Within CAM-B3LYP, monoclinic ordered Hf$_{0.5}$Zr$_{0.5}$S$_{2}$ (P2/m, #10) (-3% axial strain along [010] at fixed cross-section) is found to have a calculated VBM–CBM gap of 4.09 eV.

hexagonal YMoC$_{2}$ (P6$_{3}$/mmc, #194) (with the lattice vectors of ScMoC$_{2}$) was studied in HSE06, where its calculated VBM–CBM gap equals 0.00 eV.

trigonal Ag$_{4}$CuIn (P3m1, #156) was studied in LDA (VWN), where its mean density of states in a window of roughly ±0.2 eV centred on E$_{F}$ equals 0.269 states/eV per atom.

rhombohedral BaSrLaRuO$_{6}$ (R3, #146) was studied in r2SCAN (remark: not the ground state), where its atomic volume equals 15.3 Å3/atom.

Within PET-OMat-S (machine-learned potential), rhombohedral Ti$_{2}$B (R$\bar{3}$m, #166) (remark: without LO-TO splitting) is found to have a highest optical phonon frequency at Γ of 553 cm-1.

Within MACE-MPA-0+D3(BJ) (machine-learned potential), rhombohedral SrAl$_{2}$SnO$_{6}$ (R$\bar{3}$, #148) is found to have a Voigt–Reuss–Hill shear modulus of 56.57 GPa, a Young's modulus (Voigt–Reuss–Hill average) of 145.9 GPa, a C$_{11}$ of 274.4 GPa, a C$_{12}$ of 97.91 GPa, a C$_{13}$ of 41.73 GPa and a C$_{33}$ of 172.4 GPa.

Within r2SCAN, monoclinic Zn$_{2}$C$_{3}$ (C2/m, #12) is found to have a conduction-band effective mass of 0.86 m0.

Within MACE-MPA-0 (machine-learned potential), tetragonal SrNiSi (P4/nmm, #129) is found to have an atomic volume of 22.8 Å3/atom.

Within r2SCAN+D4, layered antiperovskite Li7O2Br3 (I4/mmm) is found to have an atomic volume of 13.8 Å3/atom. In the lab, it shows a volume of 14.66 Å³/atom (diffraction).

Within HSE06, monoclinic Ca$_{2}$In$_{3}$GaTe$_{8}$ (Pm, #6) is found to have a distance from calcium to the closest atom in its first coordination shell of 3.329 Å and a longest Ca–X distance (X = first-shell neighbor) of 3.525 Å.

tetragonal Ag$_{2}$CuAuGa$_{8}$ (I4/mmm, #139) was studied in rev-vdW-DF2, where its atomic volume equals 19.2 Å3/atom.

orthorhombic MoCoRh$_{5}$Pb (Pmmm, #47) was studied in WC+SOC, where its calculated VBM–CBM gap equals 0.00 eV.

hexagonal MgScAu$_{2}$ (P6$_{3}$/mmc, #194) was studied in PBEsol+SOC, where its mean density of states in a window of roughly ±0.2 eV centred on E$_{F}$ equals 0.642 states/eV per atom.

Within r2SCAN+rVV10, zinc-blende beryllium telluride is found to have a formation energy from the elements of -0.46 eV per atom.

Within WC+SOC, tetragonal Al$_{2}$ScSn (P4/mmm, #123) is found to have a mean density of states in a window of roughly ±0.2 eV centred on E$_{F}$ of 0.536 states/eV per atom.

monoclinic TlNaCdO$_{2}$ (C2/m, #12) was studied in r2SCAN, where its formation energy from the elements equals -1.05 eV per atom.

cubic RhGa (Pm$\bar{3}$m, #221) (with the lattice vectors of CoGa) was studied in LDA (remark: without LO-TO splitting), where its highest optical phonon frequency at Γ equals 296 cm-1.

triclinic SrAg$_{2}$SiSSe$_{3}$ (P1, #1) was studied in HSE06, where its formation energy from the elements equals -0.90 eV per atom.

Within TPSS, tetragonal TaTiNb$_{4}$Si$_{4}$ (P4/m, #83) (+1% biaxial strain parallel to (001)) is found to have a mean density of states in a window of roughly ±0.2 eV centred on E$_{F}$ of 0.562 states/eV per atom.

hexagonal Cu$_{3}$Zn (P$\bar{6}$m2, #187) was studied in PBEsol, where its mean density of states in a window of roughly ±0.2 eV centred on E$_{F}$ equals 0.303 states/eV per atom, its average Fermi velocity equals 9.713 10⁵ m/s, its unscreened plasma energy averaged over polarisation directions equals 8.323 eV, its ab-plane unscreened plasma frequency equals 8.126 eV, its free-carrier plasma energy in the c direction equals 8.703 eV and its bulk resistivity × MFP, directional mean equals 7.326 10⁻¹⁶ Ω m².

Within MS2, tetragonal ordered Ga$_{0.5}$Al$_{0.5}$P (I$\bar{4}$2d, #122) is found to have a formation energy from the elements of -0.59 eV per atom.

Within PBEsol, AgZnF3 (Pm-3m) (on the lattice of KZnF3) is found to have a calculated smallest valence-to-conduction band gap at the same k-point of 2.151 eV.

monoclinic Y$_{4}$AsSbBi$_{2}$ (P2/m, #10) was studied in r2SCAN, where its volumetric mass density equals 6.860 g/cm³, its mean NN distance equals 3.038 Å, its lattice constant a equals 7.553 Å, its b equals 4.349 Å, its c equals 7.577 Å and its cell angle beta (conventional cell) equals 109.3 °.

Within PET-OMat-S (machine-learned potential), orthorhombic Co$_{3}$NiCu$_{2}$In$_{2}$ (Fmmm, #69) is found to have a Debye temperature from elastic constants of 340.3 K.

Within HSE06, Sr4GeS5 (I4/mmm) is found to have a calculated VBM–CBM gap of 1.84 eV.

Within r2SCAN+D3(BJ)-ATM, orthorhombic In$_{3}$AlP$_{3}$As (Amm2, #38) (+2.4% biaxial strain in (010), no Poisson relaxation) is found to have a calculated VBM–CBM gap of 1.03 eV.

Within optPBE-vdW, Pb2SeTe (Pmm2) is found to have an atomic volume of 33.7 Å3/atom.

triclinic Cs$_{3}$RbAs$_{4}$H$_{4}$ (P1, #1) was studied in SOGGA11-X, where its calculated VBM–CBM gap equals 2.57 eV.

MgCaPt2Al2 (P-3m1) was studied in r2SCAN+rVV10, where its formation energy from the elements equals -0.94 eV per atom.

Within HSE06, orthorhombic Ba$_{2}$Ga$_{3}$Si (Amm2, #38) is found to have an atomic volume of 28.0 Å3/atom.

Within PBEsol, LaZnSbN (R3m) is found to have a minimum optical phonon frequency ω$_{min}$ at the Γ point (imaginary modes negative) of 77.36 cm-1.

Within PBEsol, hexagonal NbNi$_{6}$Ge (P$\bar{6}$m2, #187) is found to have a minimum optical phonon frequency ω$_{min}$ at the Γ point (imaginary modes negative) of 112.2 cm-1, a phonon-limited in-plane resistivity ρ$_{ab}$ at 300 K of 33.41 μΩ cm, a c-axis resistivity due to electron-phonon scattering at 300 K of 10.80 μΩ cm, an electron-phonon coupling strength λ of 0.127 and an electronic MFP λ$_{e}$ (T = 300 K) of 10.61 nm.